Calculated properties

YZrP2 in C2/m
functional: DFT-PBEsol
near-Fermi-level density of states (DOS, window half-width ≈ 0.4 eV): 0.367 states/eV per atom
largest normal-mode wavenumber at the simulation cell's Brillouin-zone center: 344.6 cm⁻¹

ZrSc3Au4 in I4mm
functional: DFT-r2SCAN
V/N: 20.2 A^3/atom

tin dioxide in P4$_{2}$/nmc
functional: r2SCAN+rVV10
V/N: 11.3 A^3/atom
experiment: SnO2 (P42/mnm): volume 11.92 Å³/atom (diffraction)

Sr2PdGe in Amm2, on the lattice of Ba2PdGe
functional: DFT-r2SCAN
near-Fermi-level density of states (DOS, window half-width ≈ 0.2 eV): 0.535 states/eV per atom
mean magnitude of the group velocity on the Fermi surface: 3.818 10⁵ m/s
Drude ħω_p (rms average over x, y and z): 2.768 eV
directionally averaged resistivity–mean free path product: 31.52 10⁻¹⁶ Ω m²

InP in P42/mnm
functional: r2SCAN+D3(BJ)-ATM
remark: doubtful
static dielectric constant: 11.5
experiment: InP (F-43m): static permittivity 12.4 (300 K)

In$_{5}$NP$_{3}$As in Imm2
functional: PET-OMAD-S (machine-learned potential)
remark: without LO-TO splitting
top zone-centre optical mode: 402 cm⁻¹

Hf$_{6}$N$_{2}$O in P$\bar{3}$1m
functional: DFT-r2SCAN
remark: without LO-TO splitting
top zone-centre optical mode: 519 cm⁻¹

Ni$_{2}$IrCoW$_{2}$Si$_{6}$ in Fmm2
functional: DFT-PBEsol
formation energy: -0.27 eV atom⁻¹